Computed values

crystal & symmetry & system & method & remark & result & measured \\
\hline
rhombohedral NbVCSi & R3m & - & PBE & - & heat of formation -0.4 eV/atom & - \\
tetragonal SnTaSr₂O₆ & P4/mmm & under 5 GPa pressure & LDA & - & mean atomic volume 13 Å³/atom & - \\
orthorhombic WTiN₂ & Pmm2 & - & LDA & doubtful: differences from other cells or methods may come from unequal k-meshes, smearings or other settings; without LO-TO splitting & highest-frequency Γ mode without LO–TO splitting 650 1/cm & - \\
half-Heusler NiDySb & - & - & PBE & - & near-Fermi-level density of states (DOS, window half-width ≈ 0.2 eV) 4.993 states/eV per atom; mean carrier speed at the Fermi energy 0.232 10⁵ m/s; spin polarization around the Fermi energy -98.56 %; maximum site-projected spin moment 4.819 μ_B & - \\
monoclinic MgSnO₂ & P2₁/m & - & MACE-MPA-0+D3(BJ) (machine-learned potential) & - & mean atomic volume 16 Å³/atom & - \\
LiRhGa2 & Fm-3m & - & LDA & - & mean atomic volume 13 Å³/atom & volume = 13.55 Å³/atom (diffraction) \\
monoclinic MnVTa₂ & P2/m & biaxial ε∥ = -2%, (001) plane & vdW-DF-cx & - & near-Fermi-level density of states (DOS, window half-width ≈ 0.2 eV) 0.949 states/eV per atom; mean carrier speed at the Fermi energy 3.792 10⁵ m/s; average in-plane stress (tensile positive) -5.664 GPa & - \\
anhydrite (CaSO₄) & Cmcm & - & PBEsol & - & cell parameter a 6.994 Å; b 6.183 Å; c-axis lattice parameter 7.003 Å; density 2.986 g cm⁻³; average nearest-neighbor distance 1.627 Å; d_min(S–first shell) 1.484 Å & a = 6.24 Å (oC24, on the paper's own axes), density = 2.96 g/cm³ (CaSO4 II (anhydrite)) \\
trigonal Hf₂SSe₃ & P3m1 & - & PBE+D3(BJ) & - & Hill shear modulus 27.30 GPa; modulus of elasticity (Hill average) 66.00 GPa; C11 127.6 GPa; C12 24.87 GPa; C13 8.96 GPa & - \\
trigonal GaScYN₃ & P3m1 & biaxial ε∥ = -3%, (0001) plane & PBE & - & elastic strain energy 29.92 meV per atom; average in-plane stress (tensile positive) -13.82 GPa & - \\
Ti3V2CN4 & R3m & at 12 GPa & PBEsol & - & relative change in volume ΔV/V0 -3.527 % & - \\
CrMnS2 & P4/mmm & - & r2SCAN & - & magnetic moment 2.2 μB per atom & - \\